Cd₂MnTe₄Zn (space group Cm, #8); DFT (PBEsol); formation energy per atom: -0.2 eV atom⁻¹
Ge₂NbNiSi₂ (space group C2, #5); DFT-LDA (remark: doubtful: it includes the strain energy of another functional's geometry); formation energy per atom: -0.1 eV atom⁻¹
Mo4SeTe7 (space group Pm); WC (remark: doubtful: it includes the strain energy of another functional's geometry); formation energy per atom: -0.3 eV atom⁻¹
PbZnS2 (space group P-6m2); r2SCAN+rVV10+SOC; formation energy per atom: -0.6 eV atom⁻¹
GeNbSi₅W₂ (space group I4mm, #107); DFT (PBEsol); formation energy per atom: -0.4 eV atom⁻¹
LaLiOS (space group P4/nmm, #129); DFT-LDA; formation energy per atom: -2.7 eV atom⁻¹
Mo₂NbSi₆ (space group C222, #21); rev-vdW-DF2 (remark: doubtful: it includes the strain energy of another functional's geometry); formation energy per atom: -0.5 eV atom⁻¹
CoPt (space group C2/m, #12); MACE-MPA-0 (machine-learned potential); formation energy per atom: -0.1 eV atom⁻¹ [experiment: CoPt (P4/mmm): formation enthalpy -25 kJ/mol, or -0.13 eV/atom (thermochemical compilation)]
Li2NiZrO4 (space group C2/m); DFT (PBE); formation energy per atom: -2.2 eV atom⁻¹
CoFe₂Pt₂ (space group I4mm, #107); revTPSS (remark: doubtful: it includes the strain energy of another functional's geometry); formation energy per atom: -0.1 eV atom⁻¹
ordered SnS₁.₅Se₀.₅ (space group Cm, #8), Cm atomic arrangement with 38% mixed pairs; MACE-MPA-0 (machine-learned potential) (remark: doubtful: it includes the strain energy of another functional's geometry); formation energy per atom: -0.4 eV atom⁻¹
O₆RuSr₂Ti (space group P4/mmm, #123); DFT (PBEsol); formation energy per atom: -2.6 eV atom⁻¹
MnP-type iridium monosilicide; DFT (PBEsol); formation energy per atom: -0.7 eV atom⁻¹ [experiment: formation enthalpy -134 kJ/mol (298 K)]
Al₂GaN₄Y (space group P4̄2m, #111); PET-OMAD-S (machine-learned potential); formation energy per atom: -1.1 eV atom⁻¹
perovskite-type BGdRh₃; DFT (PBEsol); formation energy per atom: -0.8 eV atom⁻¹
AlAs₂Ga₂N (space group Cm, #8); PET-OMat-S (machine-learned potential); formation energy per atom: -0.3 eV atom⁻¹
TiNiSi4 (space group Amm2); DFT (PBE) (remark: doubtful: it includes the strain energy of another functional's geometry); formation energy per atom: -0.2 eV atom⁻¹
LiLaW2Se8 (space group I-4); DFT (PBE) (remark: doubtful: it includes the strain energy of another functional's geometry); formation energy per atom: -0.6 eV atom⁻¹
ordered ReS₁.₅Te₀.₅ (space group P3m1, #156); DFT (PBE) (remark: doubtful: it includes the strain energy of another functional's geometry); formation energy per atom: -0.1 eV atom⁻¹
CdHgS₃Zn (space group P3m1, #156); DFT (PBE); formation energy per atom: -0.5 eV atom⁻¹
GeS₂Sc₂Te₂ (space group I4̄m2, #119); PW91 (remark: doubtful: it includes the strain energy of another functional's geometry); formation energy per atom: -1.0 eV atom⁻¹
Zr2N (space group P42/mnm); PET-OMat-S (machine-learned potential); formation energy per atom: -1.3 eV atom⁻¹
AuCoSn₈ (space group C222, #21); PET-OMat-S (machine-learned potential); formation energy per atom: -0.1 eV atom⁻¹
ReSe₂Te₂W (space group P6̄m2, #187); rev-vdW-DF2 (remark: doubtful: it includes the strain energy of another functional's geometry); formation energy per atom: 0.0 eV atom⁻¹
Ti3Cu2Ag (space group Pmmn); AM05 (remark: doubtful: it includes the strain energy of another functional's geometry); formation energy per atom: -0.1 eV atom⁻¹
W4Mo2Ir3Ag3 (space group Pm); rSCAN; formation energy per atom: 0.2 eV atom⁻¹
CuInTe₂ (copper indium telluride) (space group R3̄m, #166); SevenNet-l3i5 (machine-learned potential); formation energy per atom: -0.1 eV atom⁻¹ [experiment: CuInTe2 (I-42d): formation enthalpy -107.1 kJ/mol]
BGaIn₂N₄ (space group Pm, #6); SevenNet-0 (machine-learned potential); formation energy per atom: -0.1 eV atom⁻¹
Br₆Cs₂HgP (space group P4/mmm, #123); DFT (PBEsol); formation energy per atom: -1.1 eV atom⁻¹
MoWO6 (space group P4mm); DFT (PBEsol) (remark: doubtful: it includes the strain energy of another functional's geometry); formation energy per atom: -2.1 eV atom⁻¹
CHfNNb (space group C2, #5); DFT (PBEsol); formation energy per atom: -1.2 eV atom⁻¹
AsHgNSi (space group P3m1, #156); DFT (PBE); formation energy per atom: 0.2 eV atom⁻¹